| compound | symmetry | case | method | remark | result | lab value |
|---|---|---|---|---|---|---|
| calcite calcium carbonate | R-3c, #167 | on the r2SCAN+D4 structure | r2SCAN | of the electrons alone, at long wavelengths | index of refraction 1.62; n$_{max}$ − n$_{min}$ 0.172 | refractive index = 1.63 (powder, filler pigment), size of the birefringence = 0.172 (calcite, at 589 nm) |
| xenotime YPO4 | I41/amd | - | HSE06+D3 | the highest of several in any direction | ω$_{LO}$(Γ) 1218 cm^-1 | - |
| orthorhombic SnCu$_{2}$Tl$_{2}$S$_{4}$ | Ibam, #72 | - | PBE0 | - | lattice parameter along the a axis 5.385 Å; b lattice parameter 11.477 Å; length of lattice vector c 13.624 Å | a = 5.379, b = 11.268, c = 13.413 Å (175 K, diffraction, on the paper's own axes) |
| cubic trinickel silicide | Pm-3m, #221 | - | rVV10 | - | magnetic moment per atom 0.00 μB/atom | - |
| cubic barium zirconate | Pm-3m, #221 | - | PBE0 | - | modulus of elasticity in shear (isotropic) 102 GPa; isotropic Young's modulus 254 GPa; Poisson coefficient ν in the isotropic approximation 0.244; single-crystal elastic constant C11 322 GPa; single-crystal elastic constant C12 87.7 GPa; single-crystal elastic constant C13 87.7 GPa | shear modulus = 103 GPa, Young's modulus = 243 GPa, Poisson's ratio = 0.31 |
| RbPb2Cl5 | P21/c | - | r2SCAN | - | computed E$_{g}$^dir 4.22 eV | band gap = 4.83 eV (monoclinic) |
| monoclinic thallium gallium diselenide | - | - | HSEsol | - | E$_{f}$ -0.65 eV/atom | - |
| AlB2-type yttrium diboride | - | - | PBE | - | E$_{f}$ -0.58 eV/atom | - |
| rhombohedral triniobium octabromide | R-3m, #166 | - | rev-vdW-DF2 | - | mean atomic volume 25.6 Å³/atom | volume = 25.64 Å³/atom (diffraction) |
| fcc Ir | Fm-3m | - | r2SCAN0 | - | mean atomic volume 13.8 Å³/atom | volume = 14.15 Å³/atom (diffraction) |
| zinc-blende aluminum arsenide | - | - | vdW-DF-cx | - | E$_{f}$ -0.48 eV/atom | formation enthalpy = -27.8 kcal/mol (298 K) |
| monoclinic NaAsS$_{2}$ | P2$_{1}$/c, #14 | - | RPBE | it relaxed far from the starting structure | lattice parameter along the a axis 6.246 Å; b lattice parameter 12.157 Å; length of lattice vector c 5.792 Å; angle between the a and c axes 87.26 ° | - |
| C40 NbSi2 | P6222 | - | vdW-DF-cx | - | magnetic moment per atom 0.00 μB/atom | - |
| antiperovskite Ni$_{3}$MgC | - | - | LAK | - | lattice parameter along the a axis 3.830 Å | a = 3.806 Å (cubic antiperovskite, powder) |
| tetragonal CsAuCl3 perovskite | I4/mmm | - | r2SCAN0 | - | E$_{f}$ -1.26 eV/atom | - |
| B1 lanthanum phosphide | - | - | B3LYP | - | mean atomic volume 28.8 Å³/atom | volume = 27.18 Å³/atom (diffraction) |
| defect chalcopyrite zinc thiogallate | - | - | BLYP | - | E$_{f}$ -0.76 eV/atom | - |
| NaCl-type rubidium iodide | - | - | optB88-vdW | - | modulus of elasticity in shear (isotropic) 5.76 GPa; isotropic Young's modulus 15.0 GPa; Poisson coefficient ν in the isotropic approximation 0.301; single-crystal elastic constant C11 32.9 GPa; single-crystal elastic constant C12 2.3 GPa; single-crystal elastic constant C13 2.3 GPa | shear modulus = 4.9 GPa (polycrystal, 298 K), Young's modulus = 13.04 GPa (NaCl structure, polycrystal, 298 K, Voigt-Reuss-Hill average of single-crystal constants, from single-crystal elastic constants), Poisson's ratio = 0.303 (rock salt, 298 K, Hill average of measured single-crystal constants, ultrasonic pulse), C11 = 25.73 GPa (300 K), C12 = 3.7 GPa (NaCl structure, single crystal, 298 K, adiabatic, ultrasonic) |
| orthorhombic Zn$_{4}$Si$_{2}$O$_{7}$(OH)$_{2}$·H$_{2}$O | Imm2, #44 | - | B3LYP | - | lattice parameter along the a axis 8.519 Å; b lattice parameter 10.798 Å; length of lattice vector c 5.175 Å | a = 8.366, b = 10.714, c = 5.113 Å (70 K, diffraction, on the paper's own axes) |
| rock-salt ZrC | Fm-3m | - | r2SCAN+rVV10 | - | cohesive energy per atom 7.88 eV/atom | cohesive energy = 7.92 eV per atom (cubic, atomization energy from thermochemical data at 298 K) |
| Zn2MoO4(TeO3) | P21 | - | PBEsol | - | mean atomic volume 14.1 Å³/atom | volume = 14.14 Å³/atom (293 K, diffraction) |
| spinel tricobalt tetrasulfide | - | - | optB88-vdW | - | mean atomic volume 14.6 Å³/atom | volume = 14.91 Å³/atom (diffraction) |
| YCl3 | C2/m | - | vdW-DF3-opt2 | - | lattice parameter along the a axis 6.850 Å; b lattice parameter 11.747 Å; length of lattice vector c 6.302 Å; angle between the a and c axes 111.22 ° | a = 6.92, b = 11.94, c = 6.44 Å (diffraction, on the paper's own axes) |
| half-Heusler titanium cobalt antimonide | F-43m, #216 | - | MS2 | - | single-crystal elastic constant C33 291 GPa; single-crystal elastic constant C44 76.4 GPa; single-crystal elastic constant C66 76.4 GPa | - |
| Cs₂ZnGe₃Te₈ | P2₁2₁2₁ | - | vdW-DF-cx | - | computed E$_{g}$^dir 0.36 eV | band gap = 1.07 eV (orthorhombic) |
| Magnéli phase V$_{5}$O$_{9}$ | - | - | optB88-vdW | - | E$_{f}$ -2.62 eV/atom | formation enthalpy = -3380.4 kJ/mol, or -2.5025 eV/atom (298 K) |
| orthorhombic dicalcium cuprate | Immm, #71 | - | r2SCANh | - | lattice parameter along the a axis 3.241 Å; b lattice parameter 3.761 Å; length of lattice vector c 12.164 Å | a = 3.259, b = 3.779, c = 12.239 Å (diffraction, on the paper's own axes) |
| α-lithium nitride | - | - | r2SCAN+D3 | - | lattice parameter along the a axis 3.574 Å; length of lattice vector c 3.816 Å | a = 3.66, c = 3.89 Å (P6/mmm) |
| Bi12TiO20 | I23 | - | vdW-DF2 | - | E$_{f}$ -1.58 eV/atom | - |
| rutile germanium dioxide | P4$_{2}$/mnm, #136 | - | optB86b-vdW | - | mean atomic volume 9.5 Å³/atom | volume = 9.21 Å³/atom (diffraction) |
| orthorhombic magnesium niobate | Pbcn, #60 | - | B3LYP | - | lattice parameter along the a axis 14.268 Å; b lattice parameter 5.776 Å; length of lattice vector c 5.064 Å | a = 14.188, b = 5.7, c = 5.033 Å (diffraction, on the paper's own axes) |
| tetragonal Ru$_{2}$USi$_{2}$ | I4/mmm, #139 | - | BEEF-vdW | in its own antiferromagnetic order | magnetic moment per atom 0.00 μB/atom | - |